1. ScFe8Al3 (P3m1): r²SCAN density of states within about 0.4 eV of the Fermi level 0.671 states/eV per atom, spin polarisation near the Fermi level -30.98 %, largest spin moment on one atom 2.549 μB
2. MgZnO2 (I-42d), Li substituting for Zn, under +0.75% of biaxial strain in the (001) plane, 25% Li: DFT-LDA (remark: doubtful: the moment doesn't fit the electron count, so bands are partly filled on this k-mesh) net spin moment of the cell 0.729 μB, largest spin moment on one atom 0.101 μB
3. CuSn2GaO4 (C2/m), (100) facet, film thickness 16.9 Å: HSE surface energy 0.16 J/m²
4. SrNi4O8 (R-3m), Be substituting for O (site 1 of 2), 1 in 16: r²SCAN density of states within about 0.4 eV of the Fermi level 0.191 states/eV per atom, spin polarisation near the Fermi level 33.30 %, net spin moment of the cell 6.459 μB, largest spin moment on one atom 1.658 μB
5. paramontroseite VO2, Rh on the vanadium site (Rh_{V}), 1-in-8 replacement: HSE (remark: doubtful: the cell isn't fully relaxed) density of states within about 0.4 eV of the Fermi level 0.001 states/eV per atom, net spin moment of the cell 6 μB, largest spin moment on one atom 0.888 μB
6. In2Si2O7 (C2/m), Se on the In site (SeIn), 1-in-6 replacement: DD-r2SCANH calculated gap between filled and empty levels 3.873 eV, net spin moment of the cell 1 μB, largest spin moment on one atom 0.386 μB
7. V3SnO8 (P2), neutral vanadium vacancy defect (Va_{V}) (site 2 of 3), calculated in a cell of 24 atoms: HSE net spin moment of the cell 1 μB, largest spin moment on one atom 0.845 μB
8. Ba2Mg6Ge3 (P31m), neutral Mg vacancy defect (VMg) (10-fold site), calculated in a cell of 33 atoms: optB86b-vdW density of states within about 0.4 eV of the Fermi level 0.402 states/eV per atom
9. orthorhombic La2CuO4, K on the La site (KLa), 1-in-8 replacement: DFT-LDA density of states within about 0.4 eV of the Fermi level 0.242 states/eV per atom
10. Ti2CrSi2 (P4/mbm): optB86b-vdW density of states within about 0.4 eV of the Fermi level 0.616 states/eV per atom
11. Ba3In2As2P2 (Cm): r²SCAN formation energy -1.01 eV per atom
12. Y2Ni4AlSi3 (P-4m2): mTASK density of states within about 0.4 eV of the Fermi level 0.504 states/eV per atom
13. La2MoO6 (I41/acd), Na on the Mo site (NaMo), 1-in-4 replacement: WC calculated widest gap near the Fermi level 1.440 eV, calculated gap between filled and empty levels 0.000 eV [measured: La2MoO6 (I41/acd): optical gap 3.65 eV (at an unstated temperature, by reflection spectroscopy, on a powder)]
14. Ir3Co (Imm2), (100) facet, film thickness 4.0 Å: vdW-DF-C09 (remark: doubtful: it includes the strain energy of another functional's geometry) surface energy 3.93 J/m²
15. Ca3Al2O6 (I4/mmm): GGA-PBEsol lowest optical phonon at the zone centre (negative if imaginary) 124.5 cm⁻¹
16. Ag2CuAl2 (Imm2), (010) facet, film thickness 5.6 Å: DFT-LDA density of states within about 0.2 eV of the Fermi level 0.444 states/eV per atom
17. Sr2Nb2O7 (C2/m), neutral Nb vacancy, 33-atom cell: DFT-LDA (remark: doubtful) calculated widest gap near the Fermi level 2.912 eV [measured: undoped Sr2Nb2O7 (phase not stated): band gap 3.9 eV (indirect, with tail to 3.4 eV, photoelectrolysis quantum efficiency)]
18. FeAlGe (P42/mmc), Co on the Fe site (CoFe), 1-in-8 replacement: HISS density of states within about 0.4 eV of the Fermi level 0.353 states/eV per atom
19. HfNb2TiO8 (Cmm2), (100) surface, 10.1 Å film: GGA-PBEsol (remark: doubtful: the cell isn't fully relaxed) work function 4.33 eV
20. TiRh2Ni (P4/mmm), Pd on the Ni site (PdNi), 1-in-8 replacement: HSE substitution energy -0.18 eV
21. Ru2Ir3Co2 (C2/m), (100) facet, film thickness 8.7 Å: PBEsol+DMFT largest lasting moment of a d shell in the paramagnet 1.241 μB, largest instantaneous moment of a d shell 1.792 μB, mass enhancement of the quasiparticles 1.987
22. CdHfF6, thin (001)-oriented layer, t ≈ 8 Å, outermost F atoms replaced with Cl: HSE12s calculated smallest direct gap 5.536 eV
23. Ni6GaAl5 (Cmmm), (010) facet, film thickness 6.1 Å: GGA-PBEsol surface energy 1.79 J/m²
24. ordered Sn0.4375Ge0.4375Si0.125 (P3m1), Pb on the Ge site (PbGe) (site 3 of 7), 1-in-21 replacement: SOGGA (remark: doubtful: it includes the strain energy of another functional's geometry) substitution energy 0.72 eV
25. RhSn4 (P4/nbm), (100) facet, film thickness 12.6 Å: HSE12 calculated band gap 0.00 eV
26. chalcopyrite ZnSnAs2 (I-42d), Na on the Zn site (NaZn), 1-in-8 replacement: mBEEF calculated gap between filled and empty levels 0.000 eV
27. Cd2GeAs4 (Pnma), Al on the Cd site (AlCd), 1-in-8 replacement: DFT-LDA calculated gap between filled and empty levels 0.000 eV
28. CaMgYZn (P4mm): r²SCAN lattice constant a 3.621 Å, lattice constant c 8.053 Å, density 3.439 g/cm³, mean distance to the nearest neighbour 3.162 Å, shortest distance between two atoms 3.046 Å
29. GdPdCd (P31m), Pt substituting for Pd (next to 6 Cd and 3 Gd), 1 in 9: GGA-PBEsol substitution energy -0.31 eV
30. RuB, thin (11-20)-oriented layer, approximately 7 Å thick: rev-vdW-DF2 density of states within about 0.2 eV of the Fermi level 0.562 states/eV per atom
31. Co3AgCu2 (Cm), Rh on the Co site (RhCo) (next to 4 Ag, 5 Co and 3 Cu), 1-in-18 replacement: r²SCAN density of states within about 0.4 eV of the Fermi level 0.664 states/eV per atom, spin polarisation near the Fermi level -58.90 %, net spin moment of the cell 32.4 μB, largest spin moment on one atom 2.053 μB
32. Pd4CuIn (C2/m): r²SCAN shortest distance between two atoms 2.709 Å